First-principles data

PbAg7P3S12 in P2_1/c, on the r2SCAN structure
functional: r2SCANh
theoretical direct gap E_g^dir: 2.63 eV

ZnErCsSe3 in Cmcm, on the r2SCAN+rVV10 structure
functional: CAM-B3LYP
remark: 4f levels left out
theoretical direct gap E_g^dir: 5.79 eV
lab value: optical gap 2.56 eV (for the face normal to the 10.9 Å axis, at an unstated temperature, by optical absorption, on a single crystal)

orthorhombic perovskite samarium scandate, on the r2SCAN structure
functional: CAM-B3LYP
remark: 4f levels left out
theoretical direct gap E_g^dir: 9.46 eV
lab value: SmScO3 (Pnma): optical gap 5.55 eV (from extrapolating the direct absorption edge, at an unstated temperature, by spectroscopic ellipsometry, on a film)

marcasite-type osmium diantimonide, on the r2SCAN structure
functional: G₀W₀@r2SCAN
theoretical direct gap E_g^dir: 1.09 eV